Simulation summary

compound & symmetry & case & theory & remark & result & observed \\
\hline
Ti$_{5}$Ru intermetallic & Cmmm & [100] axis strained by +3%, remaining dimensions unchanged & DFT (PBEsol) & - & lowest zone-center optical phonon frequency (negative if imaginary) 106.2 cm^-1 & - \\
indium gallium antimonide (In$_{5}$GaSb$_{6}$) & C222 & - & PET-MAD-S 1.6 (machine-learned potential) & - & bulk modulus K 44 GPa & - \\
cadmium mercury telluride (Cd$_{6}$HgTe$_{7}$) & R3m & - & DFT (PBEsol) & - & average volume per atom 34.2 A^3/atom & - \\
Pt$_{3}$Ni$_{2}$Cu intermetallic & P4/mmm & - & MS0 & - & magnetization M 0.49 μB per atom & - \\
Zr$_{2}$HfIn$_{3}$ intermetallic & P4/mmm & - & PET-OMAD-S (machine-learned potential) & - & average volume per atom 21.0 A^3/atom & - \\
NiIn$_{2}$SnBi intermetallic & P3m1 & - & HSE06 hybrid DFT & - & bulk modulus K 54 GPa & - \\
lead mercury tin selenide (Pb$_{2}$HgSnSe$_{4}$) & P2/m & - & DFT-LDA & - & θ$_{D}$ from the mean sound velocity 183.8 K & - \\
fluorite-type cobalt disilicide & - & +1% (110) biaxial strain & r2SCAN meta-GGA & - & D(E) averaged from about 0.2 eV below to about 0.2 eV above E$_{F}$ 0.329 states/eV per atom; Fermi-surface average of v$_{F}$ 7.712 10⁵ m/s; direction-averaged ω$_{p}$ 6.498 eV; bulk resistivity × MFP, directional mean 9.390 10⁻¹⁶ Ω m²; energy relative to the unstrained structure 2.585 meV/atom; half-trace of the in-plane stress tensor (compression negative) 3.221 GPa & unstrained CoSi2 (Fm-3m): plasma energy 5.8 eV (optical) \\
W2CrSe4Te2 & P3m1 & -2.4% uniaxial strain along [0001] & LDA+U & not the ground state; doubtful & average volume per atom 20.9 A^3/atom & - \\
Mg3Hg2O5 & Immm & - & DFT (PBEsol) & - & E$_{form}$ -1.72 eV atom⁻¹ & - \\
NiGeN$_{2}$ & P6$_{3}$/mmc & - & PET-OMat-S (machine-learned potential) & - & lowest zone-center optical phonon frequency (negative if imaginary) 58.09 cm^-1 & - \\
PtIn2 & Fm-3m & +1.5% uniaxial strain along [110] & r2SCAN meta-GGA & - & calculated E$_{g}$ 0.00 eV & - \\
hafnium tin sulfide (HfSnS$_{4}$) & C2/c & - & rVV10 & - & calculated E$_{g}$ 0.44 eV & - \\
ZrPdSn & F-43m & - & PET-MAD-S 1.6 (machine-learned potential) & - & lowest zone-center optical phonon frequency (negative if imaginary) 173.9 cm^-1 & - \\
Zr$_{3}$Se$_{4}$Te$_{2}$ & P$\bar{3}$m1 & - & rVV10 & - & elastic stiffness coefficient c$_{33}$ 42.40 GPa; elastic stiffness coefficient c$_{44}$ 11.34 GPa; Hill-averaged Poisson ratio 0.247 & - \\
LiOsF6 & R-3 & - & PET-OMat-S (machine-learned potential) & without LO-TO splitting & highest phonon wavenumber at q = 0 (without LO–TO splitting) 657 cm^-1 & - \\
Nb2TiSnS8 & P-1 & - & r2SCAN meta-GGA & - & D(E) averaged from about 0.4 eV below to about 0.4 eV above E$_{F}$ 0.420 states/eV per atom & - \\
Hf6CNO & P312 & -3% uniaxial strain along [1-100] & r2SCAN meta-GGA & - & calculated E$_{g}$ 0.00 eV & - \\
α-tin & - & -1% [110] uniaxial strain & PET-MAD-S 1.6 (machine-learned potential) & - & average volume per atom 35.5 A^3/atom & unstrained Sn (Fd-3m): volume 34.19 Å³/atom (diffraction) \\
MgCuP & F-43m & - & MACE-MPA-0+D3(BJ) (machine-learned potential) & - & isotropic shear modulus μ (Hill approximation) 44.01 GPa; modulus of elasticity (Hill average) 114.5 GPa; elastic stiffness coefficient c$_{11}$ 144.8 GPa; elastic stiffness coefficient c$_{12}$ 71.19 GPa; elastic stiffness coefficient c$_{44}$ 49.61 GPa; Hill-averaged Poisson ratio 0.301 & - \\
Ba4ZnIn & P4/mmm & - & r2SCAN meta-GGA & - & direction-averaged ω$_{p}$ 2.905 eV; Drude ħω_p (ab-plane component) 3.241 eV; intraband plasma frequency ω$_{p}$ (E ∥ c) 2.076 eV; bulk resistivity × MFP, directional mean 27.76 10⁻¹⁶ Ω m²; ρλ perpendicular to the c-axis 22.41 10⁻¹⁶ Ω m²; ρλ figure of merit for c-axis transport 53.14 10⁻¹⁶ Ω m² & - \\
AlB2-type hafnium diboride & P6/mmm & +1.5% [11$\bar{2}$0] uniaxial strain & r2SCAN meta-GGA & - & D(E) averaged from about 0.2 eV below to about 0.2 eV above E$_{F}$ 0.092 states/eV per atom; energy relative to the unstrained structure 3.987 meV/atom; uniaxial stress (tension positive) 8.465 GPa & - \\
β-silicon nitride & P6$_{3}$/m & -2% [0001] uniaxial strain & PET-OMat-S (machine-learned potential) & - & energy relative to the unstrained structure 6.452 meV/atom; uniaxial stress (tension positive) -9.893 GPa & - \\
BaSrNi2Si2 & Imma & - & DFT (PBEsol) & - & D(E) averaged from about 0.4 eV below to about 0.4 eV above E$_{F}$ 0.698 states/eV per atom; isotropic shear modulus μ (Hill approximation) 18.17 GPa; modulus of elasticity (Hill average) 44.40 GPa; highest Gamma-point phonon wavenumber of the calculated cell 360.5 cm^-1; excess enthalpy over a mechanical mixture of P4/nmm BaNiSi and P4/nmm SrNiSi -0.548 meV/atom; Hill-averaged Poisson ratio 0.222 & - \\
Mo$_{2}$TiCN$_{2}$ & P3m1 & - & r2SCAN+rVV10 & - & spin polarization ratio near the Fermi energy -52.12 %; largest atomic spin magnetic moment 0.271 μ_B & - \\
Ir2B & Pnnm & - & r2SCAN meta-GGA & without LO-TO splitting & highest phonon wavenumber at q = 0 (without LO–TO splitting) 612 cm^-1 & - \\
Pb$_{4}$Bi intermetallic & P$\bar{3}$m1 & - & r2SCAN meta-GGA & - & density ρ 11.00 g/cc; avg. NN distance r$_{NN}$ 3.502 Å; length of lattice vector a 3.502 Å; c 14.75 Å; average of the 12 shortest interatomic distances from the Pb site 3.540 Å & - \\
CdI2-type tin diselenide & - & at 1 GPa & DFT-LDA & - & average volume per atom 23.8 A^3/atom & SnSe2 (P-3m1) at ambient pressure: volume 25.73 Å³/atom (diffraction) \\
barium sulfate & I4$_{1}$/amd & - & PET-OMat-S (machine-learned potential) & - & elastic stiffness coefficient c$_{44}$ 27.68 GPa; Hill-averaged Poisson ratio 0.261; isotropic aggregate V$_{P}$ 4.862 km/s; aggregate shear-wave velocity V$_{S}$ 2.766 km/s; θ$_{D}$ from the mean sound velocity 357.6 K & BaSO4 (Pnma): longitudinal speed of sound 4.369 km/s (295 K, Voigt-Reuss-Hill average of measured elastic constants); BaSO4 (barite, Pnma): Poisson's ratio 0.31, transverse speed of sound 2.22 km/s \\
LiTcF6 & Fm-3m & - & MS1 & - & D(E) averaged from about 0.2 eV below to about 0.2 eV above E$_{F}$ 1.694 states/eV per atom & - \\
Ru$_{2}$CuAl intermetallic & Pmmm & - & DFT (PBEsol) & - & average volume per atom 12.8 A^3/atom & - \\
GaScZnSe$_{3}$Te & P1 & - & r2SCAN meta-GGA & - & lowest zone-center optical phonon frequency (negative if imaginary) 58.04 cm^-1; mean high-frequency relative permittivity 6.557; orientationally averaged refractive index in the long-wavelength limit 2.561 & - \\